First-principles data

Compound, Space group, Case, Theory, Remark, Result, measured
CsCl2, I4/mmm, "-1.5% uniaxial deformation along [100], cell otherwise fixed", r²SCAN, without LO-TO splitting, top optical phonon 339 cm⁻¹, -
KNbO3, R-3, -, LDA, doubtful: it includes the strain energy of another functional's geometry, energy of formation -2.8 eV per atom, "KNbO3 (orthorhombic perovskite, Amm2): formation enthalpy = -1336 kJ/mol (powder, 298 K, oxide melt solution calorimetry with thermochemical cycle)"
TaTiSi, I4/mmm, -, vdW-DF-cx, -, density of states within about 0.4 eV of the Fermi level 0.621 states/eV per atom, -
ScTlSe2, P63/mmc, -, GGA-PBEsol, -, volume 25 Å³ per atom, -
Cs2GeCl4Br2, I4/mmm, -, GGA-PBEsol, -, bulk modulus 11 GPa, -
TiIr, Cmmm, -, r²SCAN, -, lattice constant a 5.937 Å; lattice constant b 6.844 Å; lattice constant c 2.923 Å; density 13.43 g/cm³; mean distance to the nearest neighbour 2.656 Å; mean distance from Ti to its 14 nearest neighbours 2.876 Å, -
Mg2Cd2SeS3, Imm2, -, HSE, -, highest zone-centre vibration of the computed cell 278.7 cm⁻¹; energy of mixing from MgCdS2 and MgCdSe2 in the I41/amd structure 10.61 meV/atom, -
B2 PdAl, Pm-3m, "+2.4% biaxial strain in the (001) plane, other dimensions held", PET-MAD-S 1.6 (machine-learned potential), -, "energy relative to the unstrained cell 14.79 meV/atom; mean in-plane stress, positive in tension 6.644 GPa", -